We ran revTPSS on SnHfPb$_{2}$O$_{6}$ (P4/mmm) (under an applied pressure of 5 GPa) and found that its m$_{e}$* is 0.26 m_0.

When barium zirconate (I4/mcm) is calculated with PBEsol, the m$_{e}$* is 0.50 m_0.

When ordered W$_{0.5}$Mo$_{0.5}$S$_{0.5}$Te$_{1.5}$ (P3m1) (biaxially strained by -1.2% in the (0001) plane) is calculated with LDA (remark: doubtful), the m$_{e}$* is 0.86 m_0.

When ZrSn3S8 (R-3m) (-0.8% uniaxial strain along [0001]) is calculated with r2SCAN+D3(BJ)-ATM, the m$_{e}$* is 0.43 m_0.

We ran PBEsol on Hf$_{3}$SiO$_{8}$ (Immm) and found that its m$_{e}$* is 0.79 m_0.

We ran PBEsol on Ta$_{2}$LuY$_{5}$O$_{14}$ (C2/m) (remark: doubtful) and found that its m$_{e}$* is 1.97 m_0.

When Ba$_{4}$Se$_{3}$O (Pm-3m) is calculated with PBE, the m$_{e}$* is 0.44 m_0.

We ran PBEsol on Zn5S4Se (R3m) (-0.5% uniaxial strain along [1-100]) and found that its m$_{e}$* is 0.16 m_0.

When InGaAl2S6 (R3) is calculated with PW91, the m$_{e}$* is 0.17 m_0.

When ordered In$_{0.5}$Ga$_{0.5}$S$_{0.125}$Se$_{0.875}$ (P3m1) (biaxially strained by +0.75% in the (0001) plane) is calculated with r2SCAN+D3(BJ), the m$_{e}$* is 0.16 m_0.

We ran PBEsol on Ga$_{5}$YN$_{6}$ (Cm) and found that its m$_{e}$* is 0.17 m_0.

When SnTiS$_{4}$ (P3m1) (under an applied pressure of 1.5 GPa) is calculated with PBE+D3(BJ) (remark: doubtful: the gap is so narrow that the bands may be inverted), the m$_{e}$* is 0.69 m_0.

We ran PBE on GaYP$_{2}$ (P3m1) and found that its m$_{e}$* is 0.10 m_0.

When ZrPtS4 (C2/m) (+1.6% uniaxial strain along [001], other dimensions held) is calculated with SCAN, the m$_{e}$* is 0.41 m_0.

We ran PBE+D4 on alpha-lithium aluminate (R-3m) (under biaxial strain of +1.5% in the (0001) plane, other dimensions fixed) and found that its m$_{e}$* is 0.50 m_0.

When alpha-gallium oxide (R-3c) (biaxially strained by +0.8% in the (0001) plane) is calculated with PBEsol, the m$_{e}$* is 0.22 m_0. Measurements on Ga2O3 (alpha (corundum, rhombohedral), R-3c) find an electron mass of 0.316 m_e (film, along c, infrared ellipsometry).